First-principles data

LDA predicts that GaGeO3 in P-31m has an elastic stiffness coefficient c13 of 73.01 GPa, an elastic stiffness coefficient c33 of 188.9 GPa, an elastic stiffness coefficient c44 of 41.00 GPa, a νH of 0.299, a longitudinal sound velocity vl (polycrystalline) of 6.476 km/s and a speed of sound (shear waves, polycrystal) of 3.466 km/s. HSE06 gives ordered ZnSiPSb0.5As0.5 in P1 a theoretical band-gap energy of 1.49 eV. PBEsol gives Zn2BiS in R-3m a bulk modulus B0 of 69 GPa. r2SCAN+rVV10 predicts that NiAs-type TiS has an atomic volume of 14.7 Å3/atom. Experiment gives it a volume of 15.18 Å³/atom (diffraction). PBEsol gives CaPdAuZn in R3m (remark: doubtful) a ρλ along the c-axis of 19.72 10⁻¹⁶ Ω m². SCAN0 gives WAlO4 in C2/m (+4.5% shear strain between [100] and [010]) a theoretical band-gap energy of 3.32 eV. PET-OMAD-S (machine-learned potential) gives RbLiSe in P4/nmm a bulk modulus B0 of 23 GPa. PBEsol gives Li3N in Pm-3m (+3% uniaxial strain along [001]) (remark: without LO-TO splitting) a highest-frequency Γ mode without LO–TO splitting of 690 cm-1. r²SCAN predicts that Ir6PbGe5 in R32 has an E_form of -0.22 eV/atom. TASK predicts that Li2ZnSnS2Se2 in C2 has an electron effective mass of 0.34 m₀. PBEsol predicts that CaRu2Ge2 in I4/mmm has a ρλ along the c-axis of 39.37 10⁻¹⁶ Ω m². LDA gives ZrS in P4/nmm (+2% biaxial strain in the (001) plane) an average DOS within approximately ±0.2 eV of the Fermi level of 0.615 states/eV per atom and an average in-plane stress (tensile positive) of 5.680 GPa. HSE06 predicts that CsAlSi in P-6m2 has a lowest zone-centre optic mode frequency (negative when imaginary) of 70.51 cm-1. LDA predicts that GeCu2O4 in C2/c (-1.2% uniaxial strain along [100]) has a max. atomic spin moment ms of 0.000 Bohr magnetons. As measured, unstrained GeCu2O4 (I41/amd) has an ordered moment of 0.89 μB (for Cu, 2 K, neutron powder diffraction). HSE06 predicts that PtAu2Cu9 in P-3m1 has a theoretical band-gap energy of 0.00 eV. SCAN predicts that Nb6SnIr in Pm-3 has a theoretical band-gap energy of 0.00 eV. r²SCAN predicts that Pb4Hg2Se4TeS in Cm has a crystallographic density Dx of 6.899 g cm⁻³, an avg. NN distance rNN of 2.794 angstrom, a lattice parameter a of 15.43 angstrom, a b lattice parameter of 4.695 angstrom, a lattice constant c of 11.34 angstrom and a conventional unit-cell parameter β of 90.31 °. PBEsol gives GaAl2N2P in P3m1 (-0.75% uniaxial strain along [11-20]) a theoretical band-gap energy of 0.00 eV. HSE06 predicts that AgAlSiSe4 in I-4 has an E_form of -0.65 eV/atom. r2SCAN+rVV10 gives Zn6SeSTe4 in I222 (-2.4% biaxial strain in the (010) plane) an E(ε) − E(0) of 10.28 meV per atom and an average in-plane stress (tensile positive) of -3.041 GPa. PBEsol gives Lu2BiAsO8 in C2 (+2.4% biaxial strain in the (001) plane) (remark: doubtful: the cells may differ in a second way, such as a distortion that only some of them made, so their differences needn't come from the stated change) an E(ε) − E(0) of 5.595 meV per atom and an average in-plane stress (tensile positive) of 3.980 GPa. LAK gives AuGaS2 in R-3m (remark: doubtful: it includes the strain energy of another functional's geometry) an E_form of -0.60 eV/atom. PET-OMAD-S (machine-learned potential) gives M-type LuTaO4 an atomic volume of 11.8 Å3/atom. In experiments on LuTaO4 (P2/c), the volume is 11.92 Å³/atom (diffraction). r²SCAN predicts that Hf3TaO in Pm-3m (remark: without LO-TO splitting) has a highest-frequency Γ mode without LO–TO splitting of 480 cm-1.